Compound & Space group & System & expt. & Functional & Remark & Result \\
\hline
rubidium tetratitanate (Rb2Ti4O9) & C2/m, no. 12 & - & - & r²SCAN+U & - & volume 14 Å³ per atom \\
K2CaWO2(PO4)2 & C2, no. 5 & - & - & DFT (r2SCAN) & - & magnetic moment 0.0 μB per atom \\
double perovskite Ba2MgTeO6 & - & (2 1 0) face & - & r²SCAN+rVV10 & - & surface energy 1.5 J/m² \\
CaTiSe2 (calcium titanium selenide) & R-3m, no. 166 & - & - & DFT (r2SCAN) & - & density 4.55 g/cm³; energy above competing phases 104 meV/atom; cohesive energy 4.65 eV/atom \\
cubic BaSnO3 & Pm-3m & - & volume = 13.87 Å³/atom (diffraction) & DFT (r2SCAN) & - & volume 14 Å³ per atom \\
Hf4Cd2O & C2/m & (100) surface & - & DFT (r2SCAN) & - & work function 4.1 eV \\
LaSiTe3 & P2_1/c, no. 14 & - & - & r²SCAN+rVV10 & - & density 5.69 g/cm³; energy above competing phases 1 meV/atom; cohesive energy 4.33 eV/atom \\
Zr6Co2N & P21/c & - & - & DFT (r2SCAN) & - & shear modulus 53 GPa; Young's modulus 139 GPa \\
Ti4GeSi7 & P-1, no. 2 & (2 2 3) face & - & r²SCAN+rVV10 & - & surface energy 1.8 J/m² \\
NiBeP (nickel beryllium phosphide) & Pnma, no. 62 & - & - & DFT (r2SCAN) & - & formation energy -0.4 eV per atom \\
Ba8La15CrO32 (barium lanthanum chromium oxide) & R-3m, no. 166 & - & - & hybrid DFT (HSE06) & the magnetic order is undecided & magnetic moment 0.1 μB per atom \\
Ta3O6N & Cm, no. 8 & Ru_Ta center & - & the study of a defect (r²SCAN, against HSE06's band edges) & - & defect's formation energy in mid-gap, under the growth that favours it 5.13 eV \\
Ga2Ti7O6 (gallium titanium oxide) & C2/m, no. 12 & (3 0 -1) face & - & DFT (r2SCAN) & - & surface energy 1.3 J/m² \\
MgTi2O2(PO4)2 & P2_1/c, no. 14 & - & - & hybrid DFT (HSE06) & - & volume 12 Å³ per atom \\
Sc2SiSe & Cmcm, no. 63 & - & - & hybrid DFT (HSE06) & - & magnetic moment 0.0 μB per atom \\
Li4Ni3Ti3Sb2O16 & Cm & - & - & r²SCAN+U & - & density 4.83 g/cm³; energy above competing phases 24 meV/atom \\
Mg5SeS4 & I4/mmm, no. 139 & - & - & the study of doping limits (r²SCAN+rVV10, against HSE06's band edges) & - & n-type doping limit below the conduction-band bottom 0.09 eV; p-type doping limit above the valence-band top 0.18 eV; higher doping limit 0.18 eV \\
Hf-Ni compound Hf2Ni7 & C2/m, no. 12 & (0 0 1) face, slab: large & - & DFT (r2SCAN) & - & adsorption energy of S by r2SCAN -2.83 eV \\
Mo-Pd-Pt compound MoPd3Pt3 & P6_3/m, no. 176 & - & - & DFT (r2SCAN) & - & volume 15 Å³ per atom \\
MnIn31Te16S32 & Cm & - & - & hybrid DFT (HSE06) & - & calculated band gap 0.7 eV \\
Ba3BiAs4 (barium bismuth arsenide) & Immm, no. 71 & (0 1 1) face & - & r²SCAN+rVV10 & - & surface energy 0.5 J/m² \\
In17RhSe27 (indium rhodium selenide) & P1, no. 1 & - & - & r²SCAN+rVV10 & - & magnetic moment 0.0 μB per atom \\
Pd-Al compound Pd5Al & Pnma, no. 62 & - & - & DFT (r2SCAN) & - & density 10.58 g/cm³; energy above competing phases -24 meV/atom; cohesive energy 4.48 eV/atom; states at Fermi level 0.55 per eV per atom \\
Bi2GeO5 & C2/m, no. 12 & - & - & DFT (r2SCAN) & - & formation energy -1.5 eV per atom \\
SrFe2(P2O7)2 & P-1, no. 2 & - & - & r²SCAN+U+rVV10 & - & largest atomic moment 4.06 μB; magnetisation 0.00 T; lead of parallel spins over the best other order -14 meV per magnetic atom \\
K3V3O8 (potassium vanadium oxide) & P-3m1, no. 164 & - & - & r²SCAN+U+rVV10 & - & largest atomic moment 1.47 μB; magnetisation 0.00 T; lead of parallel spins over the best other order -5 meV per magnetic atom \\
Cs24Pr8GaSb15O48 & P3m1, no. 156 & - & - & DFT (r2SCAN) & - & volume 23 Å³ per atom \\
Zr2PTe2 & R-3m & - & - & r²SCAN+D4 & - & shear modulus 27 GPa; Young's modulus 67 GPa \\
Ni47RhGe16 (nickel rhodium germanide) & I4/mmm, no. 139 & - & - & DFT (r2SCAN) & the magnetic order is undecided & largest atomic moment 0.12 μB; magnetisation 0.05 T; size of the spin polarisation at Fermi level 51 %; lead of parallel spins over the best other order 1 meV per magnetic atom \\
YSeCl & Pmmn, no. 59 & - & - & DFT (r2SCAN) & - & volume 30 Å³ per atom \\
Bi2Sn2O7 & Cc & - & - & DFT (r2SCAN) & - & volume 14 Å³ per atom \\
Na2Sn4O9 (sodium tin oxide) & P-3c1, no. 165 & - & - & QSGW with the vertex & - & band gap by QSGW with the vertex 5.06 eV; least direct gap by QSGW with the vertex 5.15 eV \\